Within DFT-HSE06, Ag2GeS3 [Imm2] is found to have a volume per atom of 22 Å³/atom. As measured, Ag2GeS3 (Cmc21) has a volume of 22.06 Å³/atom (diffraction). Within BLYP, the point defect Ge<sub>Ga</sub> in a sheet of GaSF (substitution level 1/12) is found to have an EA of 5.6 eV. Within DFT-PBEsol, monoclinic YInGa<sub>2</sub>Al<sub>2</sub>N<sub>6</sub> [C2] is found to have a direction-averaged hole mass m<sub>h</sub> (harmonic mean) of 1.194 m₀, a shear modulus (VRH average) of 63.22 GPa, a Young's modulus E in the Hill approximation of 168.2 GPa, a max. Γ phonon freq. (computed cell) of 690.0 cm^-1, a mixing energy relative to InGaAlN<sub>3</sub> and YGaAlN<sub>3</sub> in the Imm2 structure of -13.26 meV per atom and a Poisson's ratio (Voigt–Reuss–Hill average) of 0.330. The point defect v<sub>Zn</sub><sup>0</sup> (site 2 of 6) in rhombohedral MgZn<sub>6</sub>Se<sub>5</sub>Te<sub>2</sub> [R3m] (42-atom supercell, referenced to the pure elements) was studied in r2SCAN+D4 (remark: doubtful: it includes the strain energy of another functional's geometry), where its formation energy E<sub>f</sub> equals 2.2 eV. Within rev-vdW-DF2, a neutral Te vacancy (site 1 of 4) in HfTiTe4 [P-3m1] (36-atom cell, from the pure elements) is found to have a formation energy E<sub>f</sub> of 2.2 eV. Within HSE12, the (100) surface plane of tetragonal TiRh<sub>5</sub>Zn<sub>2</sub> [I4/mmm] (3.9 Å thin film) (remark: doubtful: it includes the strain energy of another functional's geometry) is found to have a γ<sub>surf</sub> of 2.3 J/m^2. Within DFT-PBEsol, orthorhombic TiTa<sub>2</sub>B<sub>4</sub> [Immm] is found to have a density of electronic states g(E) within roughly 0.4 eV on either side of the Fermi level of 0.190 states/eV per atom. Within DFT-HSE06, the (101) surface of Hf5AlPb2 [I4/mcm] (12.3 Å film) is found to have a computed electronic band gap of 0.0 eV. monoclinic ordered Cd<sub>0.2</sub>Zn<sub>0.8</sub>Se<sub>0.4</sub>Te<sub>0.6</sub> [Cm] was studied in DFT-HSE06, where its computed smallest valence-to-conduction band gap at the same k-point equals 1.729 eV. monoclinic Fe<sub>10</sub>CoPd [C2/m] was studied in EAM (force field), where its shear modulus (VRH average) equals 76.05 GPa, its Young's modulus E in the Hill approximation equals 199.6 GPa, its max. Γ phonon freq. (computed cell) equals 317.4 cm^-1, its mixing energy relative to Fe<sub>5</sub>Co and Fe<sub>5</sub>Pd in the Cmmm structure equals 2.425 meV per atom, its Poisson's ratio (Voigt–Reuss–Hill average) equals 0.312 and its isotropic aggregate V<sub>P</sub> equals 5.746 km s⁻¹. Within WC, the (110) surface plane of tetragonal BaAu<sub>2</sub>Si [I4<sub>1</sub>/amd] (3.8 Å thin film) is found to have a VBM depth below vacuum of 3.4 eV. A neutral vacant chlorine site (Vac_Cl) (site 2 of 3) in ordered RuCl2.5I0.5 [Amm2] (32-atom cell, from the pure elements) was studied in r2SCAN+D3(BJ), where its formation energy E<sub>f</sub> equals 2.8 eV. orthorhombic Hf<sub>5</sub>ZrRu<sub>6</sub> [Cmmm] was studied in DFT-PBEsol, where its bulk modulus K equals 211 GPa. A (100) film of Ni2InSn2 (about 9 Å thick ({100} on the underlying tetragonal axes), with Sb for the outermost Sn) was studied in HISS+SOC, where its vacuum work function equals 4.6 eV. Within DFT (LDA), the (101) surface of VW [P4/nmm] (8.2 Å film) is found to have a density of electronic states g(E) within roughly 0.2 eV on either side of the Fermi level of 0.903 states/eV per atom. Within PET-MAD-S 1.6 (machine-learned potential), Li substituting for Cu (next to 2 Cu and 10 Pd) in Pd5Cu3 [Cmmm] (1 in 12) is found to have an energy of substitution of -0.9 eV. Within DFT-PBEsol, the point defect Hg<sub>Zn</sub> in tetragonal VNi<sub>2</sub>Zn [P4/mmm] (substitution level 1/8) is found to have an energy of substitution of 1.2 eV. Within DFT (LDA), the point defect Pt<sub>Se</sub><sup>0</sup> in trigonal HfPtS<sub>2</sub>Se<sub>2</sub> [P-3m1] (24-atom supercell, referenced to the pure elements) (remark: doubtful: it includes the strain energy of another functional's geometry) is found to have a formation energy E<sub>f</sub> of 2.1 eV. Within DFT-PBEsol, the (100) surface plane of perovskite YGaO<sub>3</sub> [Pnma] (11.1 Å thin film) is found to have a VBM depth below vacuum of 6.3 eV. Within PET-MAD-S 1.6 (machine-learned potential), tetragonal Ta<sub>2</sub>Ir<sub>2</sub>AlSb [I-42d] is found to have a bulk modulus K of 173 GPa. Within DFT-r2SCAN, a (100)-oriented film of ordered W<sub>0.75</sub>Mo<sub>0.25</sub>C (t<sub>film</sub> ≈ 7 Å, surface ∥ parent {11-20}_hex, Cr replacing the outermost Mo) (remark: doubtful) is found to have a vacuum work function of 4.7 eV. monoclinic NbSn<sub>2</sub>Se<sub>5</sub>S [Cm] was studied in HISS (remark: doubtful: it includes the strain energy of another functional's geometry), where its mixing energy relative to NbSn<sub>2</sub>S<sub>6</sub> and NbSn<sub>2</sub>Se<sub>6</sub> in the C2/m structure equals -8.312 meV per atom. Within SCAN0, the point defect S<sub>i</sub><sup>0</sup> in orthorhombic ordered Cd<sub>0.2</sub>Hg<sub>0.8</sub>S<sub>0.2</sub>Se<sub>0.8</sub> [Imm2] (calculated in a cell of 30 atoms) is found to have a computed largest energy gap near the Fermi level of 1.153 eV and a computed ε(lowest unoccupied) − ε(highest occupied) of 1.153 eV. hexagonal ZrRu<sub>6</sub>P<sub>4</sub> [P-6m2] was studied in rev-vdW-DF2, where its density of electronic states g(E) within roughly 0.4 eV on either side of the Fermi level equals 0.383 states/eV per atom.